formula & case & theory & remark & ionization potential [eV] & measured \\
\hline
WSSe & neutral vacancy on the S sublattice (V$_{S}$) in a sheet, 36-atom simulation cell & PBE & doubtful & 5.68 & - \\
3R-WS$_{2}$ & 2D slab, 2-layer-thick film & PBE+rVV10L & doubtful & 5.35 & WS2 (R3m): ionisation energy = 5.74 eV (film, 1 layer) \\